First-principles data

tetragonal CaLuMn$_{4}$Si$_{4}$ (P4/mmm) by PBEsol+DMFT at 600 K with a fixed double counting, paramagnetic -> energy gap from paramagnetic DMFT 0.0 eV, largest equal-time local moment along one axis in DMFT 2.98 μB, long-time local moment from DMFT 2.53 μB
tetragonal Th$_{2}$SbN$_{2}$ (I4/mmm) by the RPA on the volume (on r2SCAN's orbitals) -> RPA atomic volume 22.48 Å³/atom; vs experiment: volume 22.25 Å³/atom (diffraction)
hexagonal ZrTa$_{2}$B$_{6}$ (P6/mmm) by r²SCAN -> ρ$_{calc}$ 10.09 g cm⁻³, decomposition energy (negative if stable) 30 meV atom⁻¹, cohesive energy E$_{c}$ 7.35 eV/atom, density of states at the Fermi level 0.21 per eV per atom
cubic MgTi$_{4}$O$_{8}$ (F$\bar{4}$3m) by r²SCAN -> ρ$_{calc}$ 3.81 g cm⁻³, decomposition energy (negative if stable) 59 meV atom⁻¹, cohesive energy E$_{c}$ 6.50 eV/atom, density of states at the Fermi level 0.18 per eV per atom
orthorhombic NaPtAlO$_{4}$ (Imma) by r2SCAN+rVV10 -> E$_{form}$ -1.76 eV/atom
hexagonal LiIr$_{3}$ (P6$_{3}$/mmc) by r²SCAN (remark: the magnetic order is undecided) -> magnetic moment per atom 0.30 Bohr magnetons per atom
HfTiN (Cmmm) by PBEsol+DMFT at 600 K -> magnetic-ion character at the poorer band edge in DMFT, set to 0 if gapless or if a wide band determines the gap 0.00 %
orthorhombic yttrium borate (Cmcm) by GW (G0W0@r2SCAN) -> calculated band gap E$_{g}$ 8.24 eV
monoclinic Ba$_{3}$Ca$_{2}$Si$_{2}$N$_{6}$ (C2/c) by r2SCAN+rVV10 -> shear modulus G 37 GPa, elastic modulus (E) 97 GPa
Magnéli phase V$_{5}$O$_{9}$, (1 0 $\bar{2}$) face by r²SCAN -> workfunction 4.97 eV
cubic IrIn$_{2}$ (Fm$\bar{3}$m) by r²SCAN -> atomic volume 21.4 Å³/atom
tetragonal Fe$_{13}$Rh$_{3}$ (P4/mmm) by PBEsol+DMFT at 600 K with a fixed double counting, paramagnetic -> energy gap from paramagnetic DMFT 0.0 eV, largest equal-time local moment along one axis in DMFT 2.67 μB, largest dynamically screened local magnetic moment along a single axis in the paramagnetic phase (DMFT) 2.37 μB
orthorhombic Sc$_{3}$OsC$_{4}$ (Immm), (1 0 1) face by r²SCAN -> surface formation energy 2.13 J m⁻²
tetragonal Hg$_{2}$GeSe$_{4}$ (I$\bar{4}$) by AFQMC on cohesion (against r2SCAN+rVV10) -> AFQMC correction to E$_{coh}$ -0.11 eV/atom
rhombohedral bismuth scandate (R3c) by r²SCAN -> magnetic moment per atom 0.00 Bohr magnetons per atom
tetragonal In$_{2}$Se$_{2}$S (I4$_{1}$md) by r²SCAN -> E$_{form}$ -0.66 eV/atom